First-principles data

At the SevenNet-l3i5 (machine-learned potential) level, CoScH6 (R-3m, #166) shows a C44 of 14.93 GPa, a polycrystalline Poisson's ratio ν (Hill average) of 0.401, a longitudinal wave velocity of the polycrystalline aggregate of 6.726 km/s, a S-wave velocity of the polycrystalline material of 2.736 km/s and a Debye temperature from elastic wave velocities of 490.4 K. At the HSE12+SOC level, Ga4Ti2Lu (I4/mmm, #139) (+2.4% [001] uniaxial strain) shows a volume per atom of 17 A^3/atom. At the rSCAN level, W2VTi (F-43m, #216) shows a volume per atom of 15 A^3/atom. At the DFT-PBEsol level, Sc4HfTiIn6 (I4/mmm) (+0.75% biaxial strain in the (001) plane) shows a lowest ω_opt(Γ) (< 0 if imaginary) of 68.35 cm-1. At the MACE-MPA-0 (machine-learned potential) level, LuLiC2O6 (R-3, #148) (+0.8% [0001] uniaxial strain) shows a volume per atom of 11 A^3/atom. At the DFT (r2SCAN) level, Li2RbCs3P2 (Pm, #6) (-1.5% [100] uniaxial strain) shows an E(ε) − E(0) of 0.178 meV/atom and an axial stress under uniaxial loading (tensile positive) of -0.116 GPa. At the DFT (r2SCAN) level, SiZr2TiO8 (Cmm2, #35) shows a volume per atom of 11 A^3/atom. At the DFT-PBEsol level, A15 Cr3Ge (-1.5% (111) biaxial strain) shows a volume per atom of 11 A^3/atom. At the DFT (r2SCAN) level, RuCu7 (P4/mmm) shows a ρ_calc of 9.597 g/cm3, a mean nearest-neighbor separation of 2.532 angstrom, a lattice constant a of 3.629 angstrom, a c of 7.172 angstrom and a mean distance between the ruthenium site and the 12 closest atoms of 2.576 angstrom. According to RS-DDH, AuRb (Fm-3m, #225) has a calculated energy gap of 3.5 eV. According to hybrid DFT (HSE06), α-cristobalite GaPO4 has a calculated energy gap of 6.6 eV. When GaPO4 (P3121) is measured, the band gap is 7.1 eV. At the r2SCAN+D3(BJ) level, InSbSeTe2 (C2/m, #12) (remark: without LO-TO splitting) shows a highest optical phonon frequency at Γ of 185 cm-1. According to DFT-PBEsol, Pb4GeSn3 (P2, #3) has a DOS within ~0.2 eV of E_F of 0.201 states/eV per atom. At the PET-OMat-S (machine-learned potential) level, In4NPSb2 (I-4, #82) shows an enthalpy of formation of 0.0 eV/atom. According to DFT (r2SCAN), PtMgLiAs (F-43m, #216) has a volume per atom of 15 A^3/atom. According to DFT-PBEsol, PtZnAs (F-43m, #216) (in the unit cell of MgPtAs) has a DOS within ~0.2 eV of E_F of 0.401 states/eV per atom, an average Fermi velocity of 7.417 10⁵ m/s, a Drude plasma energy ħω_p averaged over directions of 5.810 eV and a direction-averaged ρλ of 11.59 10⁻¹⁶ Ω m². At the DFT (r2SCAN) level, ZnRh2Si2 (P4/mbm, #127) shows a DOS within ~0.2 eV of E_F of 0.386 states/eV per atom. According to WC, GaBa3O (Pm-3m, #221) has a DOS within ~0.4 eV of E_F of 0.783 states/eV per atom and a highest Γ-point phonon frequency of the simulation cell of 297.7 cm-1. At the PET-OMat-S (machine-learned potential) level, Pd5ZnAs (P4/mmm) shows a lowest ω_opt(Γ) (< 0 if imaginary) of 81.27 cm-1. At the vdW-DF-C09 level, InCuSc (P63/mmc, #194) shows a volume per atom of 18 A^3/atom. According to Tersoff (force field), beta-cristobalite SiO2 (I-42d, #122) (+4.5% (110) biaxial strain, out-of-plane dimension fixed) has an E(ε) − E(0) of 34.15 meV/atom and a mean biaxial stress (tension positive) of 7.212 GPa. At the MS2 level, CuIn4AlSe8 (P-42m) (remark: doubtful: it includes the strain energy of another functional's geometry) shows an enthalpy of formation of -0.6 eV/atom. At the DFT (r2SCAN) level, Al3InSb2P2 (P3m1, #156) (+0.5% [1-100] uniaxial strain) shows a lowest ω_opt(Γ) (< 0 if imaginary) of 42.51 cm-1. At the optB86b-vdW level, AgCdZrHf (P4mm, #99) shows a DOS within ~0.2 eV of E_F of 0.481 states/eV per atom and an average Fermi velocity of 4.543 10⁵ m/s.